{"compound": "Cd3O4Zn", "space_group": "Pm, no. 6", "system": "+5.4% shear deformation between [001] and [010]", "method": "SOGGA11-X", "theoretical band gap [eV]": 3.18, "expt.": "unstrained Cd3O4Zn (alloy, Fm-3m): optical gap 2.8 eV"}
{"compound": "B2GaP3", "space_group": "P3m1, no. 156", "method": "r²SCAN", "theoretical band gap [eV]": 0.32}
{"compound": "Ba2S3Sr", "space_group": "Immm, no. 71", "method": "DD-PBE0", "theoretical band gap [eV]": 3.75}
{"compound": "Mg3Te2S", "space_group": "Cc", "method": "DD-PBE0", "theoretical band gap [eV]": 3.58}
{"compound": "AlN5Sc2Y2", "space_group": "Immm, no. 71", "method": "r2SCAN+rVV10", "theoretical band gap [eV]": 0.70}
{"compound": "CuRu4Ta3", "space_group": "Pmmm, no. 47", "system": "[001] axis strained by +4.5%, remaining dimensions unchanged", "method": "r²SCAN", "theoretical band gap [eV]": 0.00}
{"compound": "Ir2Sn2Zn", "space_group": "P-3m1, no. 164", "system": "fixed MgIr2Sn2 cell", "method": "r²SCAN", "theoretical band gap [eV]": 0.00}
{"compound": "AgLi2PS4", "space_group": "I-42m, no. 121", "method": "r²SCAN", "theoretical band gap [eV]": 2.46}